First-principles data

Calculations on Pb3Sn2S2Se3 [R3m] with PBEsol yield a lowest optical phonon at the zone centre (negative if imaginary) of 26.41 cm⁻¹.

Calculations on Sn₂CGe [Cm] with r²SCAN yield a volume of 21.7 Å³ per atom.

Calculations on MgSnO3 [Pnma] with PBE+D3 yield an electron effective mass of 0.26 electron masses.

Calculations on PdMn₃Sb₁₂ [P1̄] with PBE yield a volume of 25.9 Å³ per atom.

With PBEsol, we obtain for NiPdCoMn [Pmm2] ((010) in-plane biaxial strain of +2%) a density of states within about 0.2 eV of the Fermi level of 0.865 states/eV per atom, a mean Fermi velocity of 2.562 10⁵ m/s, a spin polarisation near the Fermi level of -50.35 %, a largest spin moment on one atom of 3.383 μB, an energy relative to the unstrained cell of 5.786 meV/atom and a mean in-plane stress, positive in tension of 3.534 GPa.

Calculations on In2SeS [P-6m2] with PBE+D3(BJ) yield a hole mass (harmonic mean over directions) of 0.175 m_e, a shear modulus (Hill average) of 14.92 GPa, a Young's modulus (Hill average) of 38.07 GPa, an elastic constant C11 of 67.41 GPa and an elastic constant C12 of 22.46 GPa.

Calculations on ordered Ga₀.₅Al₀.₅P [P4̄m2] (uniaxially strained by -1.5% along [100]) with PBE (remark: without LO-TO splitting) yield a highest zone-center phonon of 429 cm⁻¹.

With PBE, we obtain for Ge₂N₂O [Cmc2₁] a calculated band gap of 2.55 eV.

With LDA, we obtain for YLaTe₆ [Amm2] ((001) in-plane biaxial strain of +1%) a calculated band gap of 0.00 eV.

With HSE06@PBE, we obtain for ordered Hf₀.₇₅Zr₀.₂₅O₂ [P4̄2m] (uniaxially strained by +1% along [001]) a calculated smallest direct gap of 6.487 eV.

With PET-OMAD-S (machine-learned potential), we obtain for VInSr₂S₆ [Pmm2] (at p = 4 GPa) a volume of 22.1 Å³ per atom.

Experiment gives unstrained V2Zr (Fd-3m) a volume of 17.01 Å³/atom (diffraction). Calculations on C15 V₂Zr ((001) in-plane biaxial strain of -2.4%) with r2SCAN+rVV10 yield a volume of 16.3 Å³ per atom.